Simulation summary

At the PBE level, a (100)-oriented surface of Pt1 V1 in P4/mmm shows an electron work function of 4.74 eV. At the r²SCAN level, a (112)-oriented surface of Pd1 Pt2 Ti1 in P4/nmm shows an electron work function of 4.98 eV. According to PBE, the (10-10) surface of Os in P63/mmc has an electron work function of 5.05 eV. Experimentally, the (10-10) surface of Os (P63/mmc) has a work function of 5.34 eV (single crystal, (10-10) face). According to r²SCAN, a (102)-oriented surface of O2 Pd1 Sr1 in P4/mmm has an electron work function of 4.64 eV. At the PBE level, the (100) surface of Sc2ZrAl in I4/mmm shows an electron work function of 3.36 eV. According to r2SCAN+rVV10, the (111) surface of ThRh in Cmcm has an electron work function of 3.46 eV. At the PBE level, a (100)-oriented surface of CsCl-type RuSi in Pm3̄m shows an electron work function of 4.59 eV. At the PBE level, a (103)-oriented surface of Na1 Ni2 P2 in I4/mmm (spin-paired calculation) shows an electron work function of 3.81 eV. At the r2SCAN+rVV10 level, a (0001)-oriented surface of Li4 Lu5 Po6 Te4 in P3̄m1 shows an electron work function of 6.22 eV. At the r²SCAN level, a (112)-oriented surface of Au1 Ba1 Si1 in Immm shows an electron work function of 2.92 eV. At the r2SCAN+rVV10 level, a (103)-oriented surface of Ba1 Rh2 Sb2 in I4/mmm shows an electron work function of 3.65 eV. At the PBE level, a (101)-oriented surface of Ag1 Ge1 Sr1 in Pnma shows an electron work function of 2.63 eV. According to r2SCAN+rVV10, a (100)-oriented surface of Li1 Mg1 Pt1 Sb1 in F4̄3m has an electron work function of 3.92 eV. At the r²SCAN level, a (101̄4)-oriented surface of La2 Li1 Rh3 in R3̄m shows an electron work function of 2.99 eV. According to r2SCAN+rVV10, a (101̄0)-oriented surface of sudburyite (PdSb) has an electron work function of 4.74 eV. According to r2SCAN+rVV10, a (100)-oriented surface of Ac1 Rh1 in Fm3̄m has an electron work function of 3.35 eV. According to r²SCAN, a (0001)-oriented surface of hcp Zn has an electron work function of 4.11 eV. Experiment gives the (0001) surface of Zn (P63/mmc) a work function of 4.4 eV (single crystal, (0001) face, photoemission). At the PBE level, a (101)-oriented surface of Ba1 Cu1 Ge1 Li1 in P2₁/m shows an electron work function of 2.14 eV. At the r2SCAN+rVV10 level, a (001)-oriented surface of Hf1 S1 Si1 in P4/nmm shows an electron work function of 4.72 eV. According to r²SCAN, a (001)-oriented surface of Al2 Au2 Ba3 in Immm has an electron work function of 2.10 eV. At the PBE level, the (112) surface of BaAl4 in I4/mmm shows an electron work function of 3.56 eV. At the r²SCAN level, a (101)-oriented surface of Cd1 Ge1 Rh2 in P4/mmm shows an electron work function of 4.52 eV. At the r2SCAN+rVV10 level, a (211)-oriented surface of Pt1 Y1 in Pm3̄m shows an electron work function of 3.21 eV. According to PBE, a (112)-oriented surface of B2 N1 Pt2 in I4/mmm has an electron work function of 5.27 eV.